Task: estimate the r2SCAN result for tetragonal Cr₂Pt₉Cu [I4/mmm] (I4/mmm site ordering, fraction of unlike pairs = 67%) (remark: doubtful: it includes the strain energy of another functional's geometry).
Answer: heat of formation -0.25 eV/atom

Q: What does OFR2 give for B2 IrAl [Pm3̄m] (+0.75% uniaxial deformation along [001])?
A: The V/N is 13.4 Å³/atom.

Q: What does PBEsol give for monoclinic Sr₃CuTiO₆ [C2/c]?
A: The largest on-site spin moment is 0.515 μB.

Q: What does PBEsol+D3(BJ) give for fcc Al (+3.38% shear, axes [001] and [110])?
A: The calculated band-gap energy is 0.00 eV.
When unstrained Al (Fm-3m) is measured, the band gap is 0 eV (a metal, no gap).

Q: What does r2SCAN give for tetragonal UPb₃ [P4/mmm]?
A: The calculated band-gap energy is 0.00 eV.
As measured, UPb3 (Pm-3m) has a band gap of 0 eV (a metal, no gap).

Q: What does PBEsol give for cubic ScNi₂ [Fd3̄m] (at 10 GPa)?
A: The V/N is 12.5 Å³/atom.
Experiment gives ScNi2 (Fd-3m) at ambient pressure a volume of 13.72 Å³/atom (diffraction).

Q: What does PBEsol give for orthorhombic Ti₃Ni₄Ge₂Si₂ [Immm] ((001) biaxial strain, ε = +2%)?
A: The V/N is 13.4 Å³/atom.

Q: What does PET-MAD-S 1.6 (machine-learned potential) give for SrMgPd2Cd [I-4m2]?
A: The second-order elastic constant C44 is 22.81 GPa, the ν (Hill average) is 0.351, the aggregate compressional wave velocity VP is 3.790 km/s, the polycrystalline shear wave velocity is 1.814 km/s and the Debye temperature ΘD from the average sound velocity is 216.2 K.

Task: estimate the HSE06@PBE result for CdHfO3 [R-3] (at 6 GPa).
Answer: calculated band-gap energy 4.73 eV

Task: estimate the PBEsol result for LiNi2 [Pnma] (on the lattice of MgNi2).
Answer: total magnetic moment per atom 0.32 μB/atom

Task: estimate the r2SCAN result for triclinic Zr₃Ti₃N [P1] (at 4.5 GPa).
Answer: V/N 17.5 Å³/atom

Q: What does rigid-ion Morse (force field) give for Ba2ZrGeO6 [P4/mmm] (P4/mmm order with 67% unlike pairs)?
A: The V/N is 13.3 Å³/atom.